When hexagonal ZnTiO<sub>3</sub> is calculated with PBEsol, the orientationally averaged effective hole mass (harmonic average) is 1.406 m₀. When La<sub>2</sub>NiCuSb<sub>4</sub> (P-4m2) is calculated with PBEsol, the average volume per atom is 24 Å³ per atom. When Mo<sub>6</sub>NiSe<sub>8</sub> (R-3) is calculated with PBE, the net magnetization is 0.0 Bohr magnetons per atom. When Tb<sub>3</sub>Ni<sub>3</sub>As<sub>4</sub> (I-43d) is calculated with PBE (remark: 4f levels left out), the theoretical E<sub>g</sub> sampled on the k-grid (possibly larger than the full-zone gap, set to 0 when less than 0.1 eV) is 0.00 eV. When PbHgZnTe<sub>3</sub> (P3m1) is calculated with PET-OMAD-S (machine-learned potential), the average volume per atom is 35 Å³ per atom. We ran MACE-MPA-0+D3(BJ) (machine-learned potential) on CsRbPb<sub>2</sub>Br<sub>6</sub> (P4/mmm) and found that its shear modulus (VRH average) is 8.01 GPa, its modulus of elasticity (Hill average) is 21.36 GPa, its single-crystal elastic constant C11 is 48.53 GPa, its single-crystal elastic constant C12 is 7.93 GPa, its single-crystal elastic constant C13 is 7.69 GPa and its single-crystal elastic constant C33 is 48.69 GPa. We ran PBEsol on In<sub>2</sub>GeSiO<sub>7</sub> (Cm) (uniaxial [010] strain of +1%) and found that its a-axis length is 6.580 Å, its unit cell dimension b is 8.858 Å, its lattice parameter c is 4.833 Å, its crystal density is 5.335 g/cc, its average distance from each atom to its closest neighbor is 1.765 Å and its shortest center-to-vertex distance in the Si coordination polyhedron is 1.612 Å. We ran MACE-MPA-0 (machine-learned potential) on SnPbGe<sub>2</sub> (P-4m2) (uniaxial [100] strain of +1.5%) and found that its average volume per atom is 31 Å³ per atom. We ran HSE06@PBE on BAlAs<sub>2</sub> (Pmn2<sub>1</sub>) and found that its theoretical bandgap energy is 1.2 eV. We ran WC on TiGeN<sub>2</sub>O (Cc) (sheared by +0.75% between the [001] and [100] axes) and found that its orientationally averaged effective hole mass (harmonic average) is 2.004 m₀. When cubic BaSnO<sub>3</sub> (Pm-3m) is calculated with PBEsol, the average volume per atom is 14 Å³ per atom. Measurements on it find a volume of 13.87 Å³/atom (diffraction). We ran PBE on CdZnSSe (Pmm2) (uniaxial [001] strain of +0.8%) and found that its frequency of the lowest Γ-point optical mode (negative values denote imaginary frequencies) is 60.37 1/cm. When ordered W<sub>0.75</sub>Mo<sub>0.25</sub>Se<sub>2</sub> (Pmm2) (uniaxial [010] strain of -1.5%) is calculated with GFN1-xTB (tight binding), the electron band mass is 0.66 m₀. When ordered Hg<sub>0.25</sub>Zn<sub>0.75</sub>Te (P3m1) is calculated with PBE, the single-crystal elastic constant C33 is 82.33 GPa, the single-crystal elastic constant C44 is 15.26 GPa, the Voigt-Reuss-Hill Poisson ratio ν<sub>VRH</sub> is 0.300, the longitudinal wave speed c<sub>L</sub> in a polycrystal is 3.279 km s⁻¹, the polycrystalline transverse sound velocity is 1.751 km s⁻¹ and the θ<sub>D</sub> from elastic constants is 184.8 K. We ran PBEsol on B20 MnSi (P213) and found that its average volume per atom is 11 Å³ per atom. In experiments on it, the volume is 11.82 Å³/atom (diffraction). When ordered Sc<sub>0.5</sub>Al<sub>0.5</sub>N (Pmmn) is calculated with HSE03, the theoretical bandgap energy is 1.8 eV. We ran r²SCAN on CoPt<sub>3</sub>Si<sub>4</sub> (Pm) (+1.5% (001) biaxial strain) and found that its theoretical bandgap energy is 0.0 eV. We ran MACE-MPA-0+D3(BJ) (machine-learned potential) on Li7Au2N3 (R-3m) and found that its bulk modulus B is 83 GPa. We ran rSCAN on Ba<sub>2</sub>HfZrO<sub>6</sub> (Fm-3m) and found that its theoretical minimum direct band gap is 3.883 eV. We ran PET-OMat-S+D3(BJ) (machine-learned potential) on ordered W<sub>0.5</sub>Mo<sub>0.5</sub>Te<sub>2</sub> (Cm) (2 GPa) and found that its average volume per atom is 24 Å³ per atom. We ran PET-OMat-S (machine-learned potential) on Pd<sub>4</sub>Au<sub>3</sub>Ag<sub>2</sub>Sn<sub>3</sub> (P-3m1) and found that its frequency of the lowest Γ-point optical mode (negative values denote imaginary frequencies) is 23.25 1/cm. When GdIr<sub>2</sub>P<sub>2</sub> (P3<sub>2</sub>21) is calculated with PBE+U, the net magnetization is 1.5 Bohr magnetons per atom. We ran LDA on rutile MgF<sub>2</sub> (uniaxial [100] strain of -4.5%) and found that its theoretical minimum direct band gap is 6.827 eV. In experiments on unstrained MgF2 (P42/mnm), the band gap is 12.0 eV. We ran PBEsol on ordered ZnS<sub>0.25</sub>Te<sub>0.75</sub> (Pmm2) and found that its crystal density is 5.495 g/cc, its average distance from each atom to its closest neighbor is 2.480 Å, its a-axis length is 4.174 Å, its unit cell dimension b is 8.367 Å, its lattice parameter c is 5.853 Å and its mean distance d<sub>avg</sub> of the 4 nearest atoms from the Zn site is 2.556 Å.